Calculated properties

According to HSE06 with spin-orbit coupling, ordered Ba₀.₆Sr₀.₄TiO₃ (space group C2/m) (at the r2SCAN geometry) has a calculated minimum direct energy gap of 3.38 eV. As measured, Ba0.6Sr0.4TiO3 (alloy, Pm-3m) has a smallest direct gap of 3.55 eV (film, optical transmission). According to QSGW, wurtzite AlN (space group P63mc) (on the r2SCAN structure) has a calculated minimum direct energy gap of 7.22 eV. When AlN (P63mc) is measured, the band gap is 6.2 eV (wurtzite, 300 K, direct). According to r²SCAN, wurtzite magnesium telluride has a calculated minimum direct energy gap of 3.13 eV. Experiment gives it a band gap of 3.49 eV (β, wurtzite, direct). According to G0W0 from r2SCAN, tin hexaselenohypodiphosphate (space group P2₁/c) (lattice parameters and atomic positions from r2SCAN+rVV10) has a calculated minimum direct energy gap of 2.13 eV. Experiment gives it a band gap of 1.73 eV (single crystal).